Simulation summary

## ZnVCrO4 [Imma]
PET-OMat-S (machine-learned potential) results
G_VRH: 69.38 GPa
Young's modulus (Voigt–Reuss–Hill average): 182.7 GPa

## BaSeO3 [P2_1/m]
PET-MAD-S 1.6 (machine-learned potential) results
G_VRH: 26.25 GPa
Young's modulus (Voigt–Reuss–Hill average): 66.99 GPa
Poisson's ratio (Voigt–Reuss–Hill average): 0.276
polycrystalline longitudinal sound velocity: 4.106 km s⁻¹
transverse acoustic velocity vT in polycrystalline form: 2.284 km s⁻¹
Debye temperature from elastic constants: 292.0 K

## K [Im-3m]
PET-MAD-S 1.6 (machine-learned potential) results
G_VRH: 1.26 GPa
Young's modulus (Voigt–Reuss–Hill average): 3.35 GPa
elastic modulus C11: 3.68 GPa
elastic modulus C12: 3.18 GPa
elastic modulus C44: 3.09 GPa
Poisson's ratio (Voigt–Reuss–Hill average): 0.333
observed: shear modulus = 1.3 GPa (bcc), Young's modulus = 3.5 GPa (bcc, 83 K), C11 = 3.7 GPa (bcc, single crystal, 298 K), C12 = 3.18 GPa (single crystal, 298 K), C44 = 1.88 GPa (single crystal), Poisson's ratio = 0.35 (bcc)

## SnGeO4 [P-421m]
DFT (PBEsol) results
G_VRH: 105.1 GPa
Young's modulus (Voigt–Reuss–Hill average): 269.3 GPa
elastic modulus C11: 252.9 GPa
elastic modulus C12: 162.2 GPa
elastic modulus C13: 151.5 GPa

## Li3Ag [Fm-3m]
PET-MAD-S 1.6 (machine-learned potential) results
G_VRH: 8.54 GPa
Young's modulus (Voigt–Reuss–Hill average): 23.04 GPa
elastic modulus C11: 27.91 GPa
elastic modulus C12: 24.33 GPa
elastic modulus C44: 20.66 GPa
Poisson's ratio (Voigt–Reuss–Hill average): 0.350

## GeTeO4 [Cmmm]
MACE-MPA-0+D3(BJ) (machine-learned potential) results
G_VRH: 59.82 GPa
Young's modulus (Voigt–Reuss–Hill average): 161.1 GPa

## CdHg3S3Te [P3m1]
DFT (PBEsol) results
G_VRH: 13.82 GPa
Young's modulus (Voigt–Reuss–Hill average): 38.18 GPa
elastic modulus C11: 73.24 GPa
elastic modulus C12: 46.36 GPa
elastic modulus C13: 38.95 GPa
elastic modulus C33: 85.39 GPa

## CdZnIn4O8 [F-43m]
SevenNet-0 (machine-learned potential) results
G_VRH: 42.44 GPa
Young's modulus (Voigt–Reuss–Hill average): 114.9 GPa
elastic modulus C11: 171.1 GPa
elastic modulus C12: 110.2 GPa
elastic modulus C44: 53.01 GPa

## Ca2ZrSnO6 [P4/mmm]
SevenNet-l3i5 (machine-learned potential) results
G_VRH: 80.83 GPa
Young's modulus (Voigt–Reuss–Hill average): 206.3 GPa
elastic modulus C11: 256.9 GPa
elastic modulus C12: 132.8 GPa
elastic modulus C13: 74.62 GPa
elastic modulus C33: 303.4 GPa

## AlBNSb [P-6m2]
PBE+D3(BJ) results
G_VRH: 31.58 GPa
Young's modulus (Voigt–Reuss–Hill average): 82.40 GPa
elastic modulus C11: 307.3 GPa
elastic modulus C12: 134.5 GPa
elastic modulus C13: 7.95 GPa
elastic modulus C33: 38.37 GPa

## Ba2TiMoO6 [P4/mmm]
PET-OMAD-S (machine-learned potential) results
G_VRH: 100.2 GPa
Young's modulus (Voigt–Reuss–Hill average): 253.5 GPa
elastic modulus C11: 324.6 GPa
elastic modulus C12: 110.4 GPa
elastic modulus C13: 111.7 GPa
elastic modulus C33: 304.2 GPa

## Ca2CoVO6 [P4/mmm]
SevenNet-0 (machine-learned potential) results
G_VRH: 60.31 GPa
Young's modulus (Voigt–Reuss–Hill average): 158.1 GPa
elastic modulus C11: 207.6 GPa
elastic modulus C12: 101.9 GPa
elastic modulus C13: 99.32 GPa
elastic modulus C33: 235.2 GPa

## YScInN3 [Imm2]
MACE-MPA-0 (machine-learned potential) results
G_VRH: 105.8 GPa
Young's modulus (Voigt–Reuss–Hill average): 263.4 GPa
Poisson's ratio (Voigt–Reuss–Hill average): 0.244
polycrystalline longitudinal sound velocity: 7.131 km s⁻¹
transverse acoustic velocity vT in polycrystalline form: 4.147 km s⁻¹
Debye temperature from elastic constants: 581.4 K

## In2AlP3 [P3m1]
PET-OMAD-S (machine-learned potential) results
G_VRH: 33.13 GPa
Young's modulus (Voigt–Reuss–Hill average): 85.90 GPa
elastic modulus C11: 120.8 GPa
elastic modulus C12: 48.04 GPa
elastic modulus C13: 40.76 GPa
elastic modulus C33: 132.2 GPa

## InGaS3 [Cm]
PET-MAD-S 1.6 (machine-learned potential) results
remark: doubtful: it relaxed to a cell whose proportions differ from the given one's by over 8%
G_VRH: 22.07 GPa
Young's modulus (Voigt–Reuss–Hill average): 57.17 GPa
Poisson's ratio (Voigt–Reuss–Hill average): 0.295
polycrystalline longitudinal sound velocity: 4.215 km s⁻¹
transverse acoustic velocity vT in polycrystalline form: 2.273 km s⁻¹
Debye temperature from elastic constants: 270.3 K

## Li4SiO4 [Cmcm]
rigid-ion Morse (force field) results
G_VRH: 44.24 GPa
Young's modulus (Voigt–Reuss–Hill average): 118.2 GPa
Poisson's ratio (Voigt–Reuss–Hill average): 0.336
polycrystalline longitudinal sound velocity: 8.644 km s⁻¹
transverse acoustic velocity vT in polycrystalline form: 4.297 km s⁻¹
Debye temperature from elastic constants: 684.4 K
observed: Li4SiO4 (P21/m): Young's modulus = 138 GPa (ceramic), Poisson's ratio = 0.24 (polycrystal, 293 K, 10% porosity)